| crystal | space group | system | theory | result | experiment |
|---|---|---|---|---|---|
| LiPbAlBi2 | Pmmm, No. 47 | - | DFT (LDA) | crystal density 7.309 g/cm³; average nearest-neighbor distance 2.872 Å; a-axis lattice constant 3.525 Å; cell length c 9.092 Å; mean distance d_avg of the 4 nearest atoms from the Bi site 2.877 Å | - |
| AuCd3 | Pm-3m, No. 221 | biaxially strained by +1.6% in the (001) plane | DFT-PBEsol | crystal density 11.50 g/cm³; average nearest-neighbor distance 2.991 Å; shortest center-to-vertex distance in the Cd coordination polyhedron 2.991 Å; largest Cd–ligand distance in the first coordination shell 3.053 Å; ε_⊥ (normal to the (001) plane) -2.573 % | unstrained AuCd3 (Cu3P type, P63cm): density 10.88 g/cm³ (X-ray density, X-ray diffraction) |
| Ca3AlN3 | P4/mmm, No. 123 | - | DFT-PBEsol | crystal density 2.844 g/cm³; average nearest-neighbor distance 2.093 Å; a-axis lattice constant 3.510 Å; cell length c 8.967 Å; mean distance d_avg of the 2 nearest atoms from the Al site 1.761 Å | Ca3AlN3 (monoclinic, P21/c): density 2.993 g/cm³ (single crystal, calculated from X-ray cell) |
| LiBaGaF6 | P-31m, No. 162 | - | DFT-PBE | crystal density 3.853 g/cm³; average nearest-neighbor distance 2.051 Å; a-axis lattice constant 5.325 Å; cell length c 11.51 Å | - |
| cubic perovskite KMgF3 | - | biaxially strained by -1% in the (110) plane | DFT-PBE | crystal density 3.061 g/cm³; average nearest-neighbor distance 2.175 Å; shortest center-to-vertex distance in the Mg coordination polyhedron 2.003 Å; largest Mg–ligand distance in the first coordination shell 2.019 Å; ε_⊥ (normal to the (110) plane) 0.618 % | unstrained KMgF3 (cubic perovskite, Pm-3m): density 3.188 g/cm³ (293 K, X-ray density) |
| Ni3ZnB | Pm-3m, No. 221 | - | DFT-PBE | crystal density 7.552 g/cm³; average nearest-neighbor distance 2.065 Å; a-axis lattice constant 3.814 Å; mean distance d_avg of the 6 nearest atoms from the B site 1.907 Å | - |
| Ag9InSn2 | P2, No. 3 | - | DFT-PBEsol | crystal density 10.12 g/cm³; a-axis lattice constant 5.690 Å; lattice parameter b 5.086 Å; cell length c 7.557 Å; angle β between the conventional lattice vectors a and c 97.17 °; mean distance d_avg of the 12 nearest atoms from the Ag site 2.944 Å | - |
| HfTa3Si4 | Pmmn, No. 59 | - | DFT-PBEsol | crystal density 10.95 g/cm³; average nearest-neighbor distance 2.598 Å; a-axis lattice constant 3.598 Å; lattice parameter b 7.537 Å; cell length c 9.324 Å; mean first-shell distance at the Ta site 2.826 Å | - |
| NaVO2 | C2/m, No. 12 | - | DFT-PBEsol | crystal density 4.387 g/cm³; average nearest-neighbor distance 2.088 Å; a-axis lattice constant 5.070 Å; lattice parameter b 2.904 Å; cell length c 5.712 Å; angle β between the conventional lattice vectors a and c 107.5 ° | a = 5.222, b = 2.975, c = 5.649 Å (powder, 20 K, diffraction, on the paper's own axes) |
| GeSn3 | P-4m2, No. 115 | - | DFT-PBE | crystal density 5.339 g/cm³; average nearest-neighbor distance 2.759 Å; a-axis lattice constant 4.549 Å; cell length c 6.444 Å; mean distance d_avg of the 4 nearest atoms from the Sn site 2.808 Å | - |
| CdSiO3 | Pmn2_1, No. 31 | - | DFT-PBE | crystal density 3.841 g/cm³; average nearest-neighbor distance 1.714 Å; a-axis lattice constant 2.980 Å; lattice parameter b 5.243 Å; cell length c 10.43 Å; mean distance d_avg of the 4 nearest atoms from the Cd site 2.184 Å | CdSiO3 (phase not stated): density 4.9 g/cm³ |
| Sn2CGe | Cm, No. 8 | - | DFT-PBE | crystal density 5.960 g/cm³; average nearest-neighbor distance 2.341 Å; a-axis lattice constant 13.11 Å; lattice parameter b 3.958 Å; cell length c 7.021 Å; angle β between the conventional lattice vectors a and c 99.78 ° | - |
| Pb2Ge3Si3 | Cm | - | DFT-PBEsol | crystal density 5.866 g/cm³; average nearest-neighbor distance 2.464 Å; a-axis lattice constant 13.67 Å; lattice parameter b 4.136 Å; cell length c 7.278 Å; angle β between the conventional lattice vectors a and c 99.56 ° | - |
| Ag2Au7Sn3 | P3m1, No. 156 | - | DFT-PBEsol | crystal density 14.49 g/cm³; average nearest-neighbor distance 2.858 Å; a-axis lattice constant 4.716 Å; cell length c 11.61 Å; mean first-shell distance at the Au site 3.051 Å | - |
| YAH (YAlO3) | - | - | DFT-PBEsol | crystal density 4.664 g/cm³; average nearest-neighbor distance 1.930 Å; a-axis lattice constant 3.447 Å; cell length c 11.34 Å; minimum Al–neighbor distance d_min 1.806 Å | a = 3.678, c = 10.52 Å (hexagonal); YAlO3 (orthorhombic perovskite, Pnma): density 5.35 g/cm³ |
| fluorite-type CoSi2 | Fm-3m, No. 225 | biaxially strained by +1.6% in the (001) plane | DFT-PBEsol | crystal density 5.036 g/cm³; average nearest-neighbor distance 2.311 Å; shortest center-to-vertex distance in the Co coordination polyhedron 2.311 Å; largest Co–ligand distance in the first coordination shell 2.311 Å; ε_⊥ (normal to the (001) plane) -1.902 % | unstrained CoSi2 (cubic, Fm-3m): density 4.9 g/cm³ (298 K) |
| Ta2O5 | Pmmn, No. 59 | at p = 10 GPa | DFT-PBEsol | crystal density 7.895 g/cm³; average nearest-neighbor distance 1.911 Å; minimum Ta–neighbor distance d_min 1.878 Å | Ta2O5 (phase not stated) at ambient pressure: density 8.2 g/cm³ (printed as specific gravity) |
| Re4S3Se4Te | Cm, No. 8 | - | r²SCAN+D3(BJ) | crystal density 8.913 g/cm³; average nearest-neighbor distance 2.447 Å; a-axis lattice constant 26.44 Å; lattice parameter b 3.126 Å; cell length c 5.932 Å; angle β between the conventional lattice vectors a and c 102.5 ° | - |
| Ni2PAs | Amm2, No. 38 | Amm2-type order, 50% pairs of dissimilar atoms | DFT-PBEsol | crystal density 7.122 g/cm³; average nearest-neighbor distance 2.323 Å; a-axis lattice constant 4.910 Å; lattice parameter b 3.490 Å; cell length c 18.23 Å | - |
| Al2SeS | P-6m2, No. 187 | - | PBE+D3(BJ) | crystal density 2.993 g/cm³; average nearest-neighbor distance 2.382 Å; a-axis lattice constant 3.636 Å; cell length c 15.99 Å; mean distance d_avg of the 4 nearest atoms from the Al site 2.428 Å | - |
| Zintl phase NaTl | - | - | DFT-PBE | crystal density 6.680 g/cm³; average nearest-neighbor distance 3.324 Å; a-axis lattice constant 7.675 Å; mean distance d_avg of the 8 nearest atoms from the Tl site 3.324 Å | a = 7.473 Å (B32 (NaTl type)) |
| Mg4TiSiO8 | P3m1, No. 156 | - | DFT-PBEsol | crystal density 3.282 g/cm³; average nearest-neighbor distance 1.821 Å; a-axis lattice constant 5.976 Å; cell length c 4.926 Å; mean distance d_avg of the 4 nearest atoms from the Ti site 1.819 Å | - |
| rock-salt ScSb | Fm-3m, No. 225 | - | DFT-PBEsol | crystal density 5.649 g/cm³; average nearest-neighbor distance 2.905 Å; a-axis lattice constant 5.809 Å; mean distance d_avg of the 6 nearest atoms from the Sb site 2.905 Å | a = 5.859 Å (NaCl type) |
| cubic spinel CdIn2O4 | - | biaxially strained by -3% in the (110) plane | DFT-PBE | crystal density 6.877 g/cm³; average nearest-neighbor distance 2.184 Å; shortest center-to-vertex distance in the In coordination polyhedron 2.179 Å; largest In–ligand distance in the first coordination shell 2.214 Å; ε_⊥ (normal to the (110) plane) 3.028 % | unstrained CdIn2O4 (spinel, Fd-3m): density 6.92 g/cm³ (powder) |
| inverse perovskite Sr3SnO | - | -2% [110] uniaxial strain | DFT-PBE | crystal density 4.812 g/cm³; average nearest-neighbor distance 2.779 Å; shortest center-to-vertex distance in the Sr coordination polyhedron 2.567 Å; largest Sr–ligand distance in the first coordination shell 2.604 Å; average Poisson strain 0.379 % | unstrained Sr3SnO (perovskite type, Pm-3m): density 4.78 g/cm³ |
| TaVO4 | Cmmm, No. 65 | - | DFT-PBE | crystal density 7.275 g/cm³; average nearest-neighbor distance 2.000 Å; a-axis lattice constant 6.610 Å; lattice parameter b 6.738 Å; cell length c 3.032 Å; mean distance d_avg of the 6 nearest atoms from the V site 2.021 Å | - |
| L12 ScAl3 | - | - | DFT-PBE | crystal density 3.027 g/cm³; average nearest-neighbor distance 2.901 Å; a-axis lattice constant 4.103 Å; mean distance d_avg of the 12 nearest atoms from the Al site 2.901 Å | density 3.032 g/cm³ (X-ray density), a = 4.1 Å (Cu3Au type) |
| PdFe2 | C2/c | - | DFT-PBEsol | crystal density 9.543 g/cm³; average nearest-neighbor distance 2.557 Å; a-axis lattice constant 4.596 Å; lattice parameter b 7.823 Å; cell length c 4.522 Å; angle β between the conventional lattice vectors a and c 111.0 ° | - |
| Ba2SnTiO6 | P4/mmm | - | DFT-PBE | crystal density 6.462 g/cm³; average nearest-neighbor distance 2.194 Å; a-axis lattice constant 5.792 Å; cell length c 4.115 Å; mean distance d_avg of the 12 nearest atoms from the Ba site 2.901 Å | - |
| NaCl-type CdTe | - | - | DFT-PBE | crystal density 6.942 g/cm³; average nearest-neighbor distance 3.062 Å; a-axis lattice constant 6.124 Å; minimum Cd–neighbor distance d_min 3.062 Å | CdTe (F-43m): density 5.854 g/cm³ (given as specific gravity) |
| Ca2TaSnO6 | P4/mmm, No. 123 | - | DFT (LDA) | crystal density 6.286 g/cm³; average nearest-neighbor distance 2.140 Å; a-axis lattice constant 5.631 Å; cell length c 3.964 Å; mean distance d_avg of the 12 nearest atoms from the Ca site 2.811 Å | - |
| InGaSe3 | R-3c | - | DFT-PBE | crystal density 5.694 g/cm³; average nearest-neighbor distance 2.604 Å; a-axis lattice constant 6.901 Å; cell length c 17.88 Å; mean distance d_avg of the 6 nearest atoms from the Ga site 2.630 Å | - |